At the r²SCAN level, orthorhombic Ti₄ScN₆ (space group Cmcm) shows a formation energy of -1.84 eV per atom.
At the HSE06+D3 level, ZnGa2GeN4 (space group Pmn21) shows a formation energy of -0.50 eV per atom.
According to r²SCAN, tetragonal AlRu₄Ge₃ (space group P4/mmm) has a formation energy of -0.37 eV per atom.
At the r²SCAN level, NpRuGa2 (space group P21/m) shows a formation energy of -0.55 eV per atom.
According to r²SCAN, MnFeGe (space group P3m1) has a formation energy of -0.04 eV per atom.
Measurements on GeI2 (P-3m1) find a formation enthalpy of -77.83 kJ/mol (powder, 298 K, solution calorimetry). At the r2SCAN+rVV10 level, 1T-GeI₂ shows a formation energy of -0.31 eV per atom.
According to r2SCAN+rVV10, rhombohedral YCl (space group R3̄m) has a formation energy of -1.82 eV per atom.
According to r²SCAN, tetragonal Sn₈Be₇CrSb₁₆ (space group I4̄) has a formation energy of -0.01 eV per atom.
According to HSEsol, tetragonal Sn₁₆GaBe₁₅P₃₂ (space group P4̄) has a formation energy of -0.28 eV per atom.
According to r²SCAN, K2ZnO2 (space group Ibam) has a formation energy of -1.48 eV per atom.
According to r2SCAN+rVV10, thortveitite-type In₂Si₂O₇ has a formation energy of -2.56 eV per atom.
According to r2SCAN+rVV10, orthorhombic InMg₂AgSe₄ (space group Pmn2₁) has a formation energy of -0.97 eV per atom.
At the r²SCAN level, GaAl2P3 (space group Cc) shows a formation energy of -0.67 eV per atom.
At the r²SCAN level, orthorhombic InZn₃CuS₅ (space group C222₁) shows a formation energy of -0.84 eV per atom.
According to r2SCAN+rVV10, orthorhombic CuNb (space group Cmcm) has a formation energy of 0.06 eV per atom.
According to r²SCAN, orthorhombic AlHf₂Ge₃ (space group Amm2) has a formation energy of -0.52 eV per atom.